First-principles data

compound & symmetry & case & theory & remark & static relative permittivity & expt. \\
\hline
hexagonal LiBr & P63/mmc & -1% biaxial strain in the (10-10) plane & GGA-PBE & - & 13 & unstrained LiBr (Fm-3m): static permittivity 13.2 (table mostly at 300 K) \\
antifluorite Li2S & Fm-3m & +3.6% biaxial strain in the (110) plane, other dimensions held & GGA-PBE & - & 9 & - \\
Cs3NbO8 & I-42m & on the lattice of Rb3NbO8 & GGA-PBEsol & - & 7 & - \\
2H-WSe2 & P63/mmc & +3% biaxial strain in the (0001) plane, other dimensions held & PBE+D3(BJ) & doubtful & 13 & unstrained WSe2 (P63/mmc): static permittivity 9 (along c) \\
wurtzite AlAs & - & -3.6% uniaxial strain along [11-20], other dimensions held & GGA-PBEsol & - & 11 & unstrained AlAs (F-43m): static permittivity 10.06 (300 K) \\
rhombohedral CaCN2 & R-3m & +1.5% shear strain between [0001] and [1-100] & GGA-PBE & - & 8 & - \\
delafossite LuAgO2 & R-3m & +1.5% uniaxial strain along [11-20] & GGA-PBEsol & - & 11 & - \\
cubic perovskite CsCdF3 & - & +1.2% shear strain between [001] and [110] & GGA-PBE & - & 10 & - \\
rhombohedral InGa3AlP5 & R3m & - & r²SCAN & - & 11 & - \\
tetragonal ordered Ga0.5Al0.5P & P-4m2 & -1.5% uniaxial strain along [100] & GGA-PBEsol & - & 12 & - \\
rhombohedral K4CdP2 & R-3m & -0.8% uniaxial strain along [11-20] & r²SCAN & doubtful & 8 & - \\
fluorite-type MgF2 & - & - & r²SCAN & - & 10 & MgF2 (P42/mnm): static permittivity 5.5 \\
trigonal Ga3Al2InN6 & P31m & - & GGA-PBEsol & - & 10 & - \\
tetragonal PbTiO3 & - & +1% biaxial strain in the (001) plane, other dimensions held & GGA-PBE & - & 33 & unstrained PbTiO3 (tetragonal perovskite, P4mm): static permittivity 200 (298 K) \\
Ba3BPO3 & P63/mmc & - & r²SCAN & - & 15 & - \\
B3 AlSb & - & -2.4% uniaxial strain along [110], other dimensions held & r²SCAN & - & 11 & unstrained AlSb (zincblende, F-43m): static permittivity 11 \\
2H-AlP & - & - & GGA-PBE & - & 11 & AlP (F-43m): static permittivity 9.8 (compilation) \\
c-BP & - & - & PBE+D3(BJ) & - & 9 & static permittivity 11 (cubic, 298 K) \\
Mg4HfSiO8 & C2/m & - & GGA-PBE & - & 14 & - \\
tetragonal YSc2InN4 & I-4m2 & +1% biaxial strain in the (001) plane & GGA-PBE & doubtful & 127 & - \\
rocksalt KF & - & - & GGA-PBE & - & 7 & static permittivity 5.46 (tabulated) \\
monoclinic ordered AlP0.25As0.75 & Cm & -2.25% biaxial strain in the (001) plane, other dimensions held & GGA-PBEsol & - & 11 & - \\
2H-SnS2 & P-3m1 & -3.6% biaxial strain in the (0001) plane & PBE+D3(BJ) & - & 14 & unstrained SnS2 (P-3m1): static permittivity 6.2 (along c) \\
antifluorite Li2Te & - & -3% uniaxial strain along [001] & GGA-PBEsol & - & 8 & - \\
SiO2 & Pna21 & - & GGA-PBEsol & - & 4 & SiO2 (amorphous, silica glass): static permittivity 3.8 (298 K) \\
zinc blende ZnS & F-43m & +2% biaxial strain in the (001) plane, other dimensions held & LDA & - & 9 & unstrained ZnS (F-43m): static permittivity 8.9 (300 K, oscillator fit to infrared reflectivity) \\
orthorhombic ordered AlAs0.5Sb0.5 & Pmn21 & -4.5% uniaxial strain along [010], other dimensions held & GGA-PBEsol & doubtful & 13 & - \\
orthorhombic ordered Ga0.2Al0.8Sb & Imm2 & +0.75% biaxial strain in the (100) plane & GGA-PBEsol & doubtful & 15 & - \\
Zn2SSe & P-4m2 & - & GGA-PBE & - & 10 & - \\
orthorhombic InAl2P2As & Imm2 & - & GGA-PBEsol & doubtful & 12 & - \\
rhombohedral K2CdSe2O6 & R-3m & -0.5% biaxial strain in the (0001) plane & GGA-PBE & - & 10 & - \\
cubic ordered Sn0.5Si0.5O2 & F-43m & on the lattice of TiSiO4 & GGA-PBEsol & - & 5 & - \\